Calculations on full-Heusler MnCo2Sn (+0.5% biaxial strain in the (111) plane) with MACE-MPA-0 (machine-learned potential) yield a volume per atom of 13.5 Å3/atom. In experiments on unstrained MnCo2Sn (Fm-3m), the volume is 13.57 Å³/atom (diffraction).

Calculations on tetragonal K2TeAt6 (I4/m, tetragonal) with DD-RSH-CAM yield a calculated VBM–CBM gap of 1.96 eV.

With DFT-PBEsol, we obtain for monoclinic MgCd2Zn3Te6 (Cm, monoclinic) (-0.75% biaxial strain in the (010) plane) a volume per atom of 30.6 Å3/atom.

With PET-OMat-S (machine-learned potential), we obtain for tetragonal ZrMoSi (I4/mmm, tetragonal) a single-crystal elastic constant C44 of 88.65 GPa and a νH of 0.320.

Calculations on trigonal KNaZnCdSbP (P3m1, trigonal) with DFT (LDA) yield an enthalpy of formation of -0.34 eV per atom.

With DFT-r2SCAN, we obtain for orthorhombic indium oxide (Cmc2_1, orthorhombic) a volumetric mass density of 4.764 g/cm3, an avg. NN distance rNN of 2.011 Å, a cell parameter a of 11.16 Å, a lattice constant b of 6.232 Å, a lattice parameter c of 5.565 Å and an average In-site bond length (4 nearest neighbors) of 2.052 Å. Measurements on In2O3 (cubic, Ia-3) find a density of 7.18 g/cm³ (298 K).

With PET-MAD-S 1.6 (machine-learned potential), we obtain for rhombohedral Cd5Be3Se6Te2 (R3m, rhombohedral) an enthalpy of formation of -0.62 eV per atom.

With r2SCAN+SOC, we obtain for rhombohedral Ag4Co3IrTe8 (R-3m, rhombohedral) (-3% biaxial strain in the (0001) plane, other dimensions held) a density of states N(E) averaged over approximately EF ± 0.4 eV of 0.356 states/eV per atom.